In3AlP2N2 (Imm2) by PET-MAD-S 1.6 (machine-learned potential) -> E_f -0.26 eV atom⁻¹
Si3C2Ge (P3m1, trigonal), at 5 GPa by PBEsol -> mean atomic volume 12.5 Å3/atom
Al4PAs3 (Amm2, orthorhombic) by SCAN (remark: doubtful: it includes the strain energy of another functional's geometry) -> energy relative to the I-42m ordering 2.596 meV atom⁻¹
3R-tungsten(IV) sulfide, at 0.5 GPa by PBE+D3(BJ) -> volume change -0.964 %
SnSiS2Se2, sheet by r²SCAN -> theoretical bandgap 0.56 eV
tetragonal calcium disilicide by PBEsol -> E_f -0.42 eV atom⁻¹; vs experiment: CaSi2 (6-layer polytype, R-3m): formation enthalpy -113.4 kJ/mol (powder, 298 K, Knudsen effusion mass spectrometry and microbalance)
TiCoNiAl (P4mm) by LDA -> total magnetic moment per atom 0.00 μB/atom
TaNbC2 (P-6m2, hexagonal) by PBEsol -> E_f -0.59 eV atom⁻¹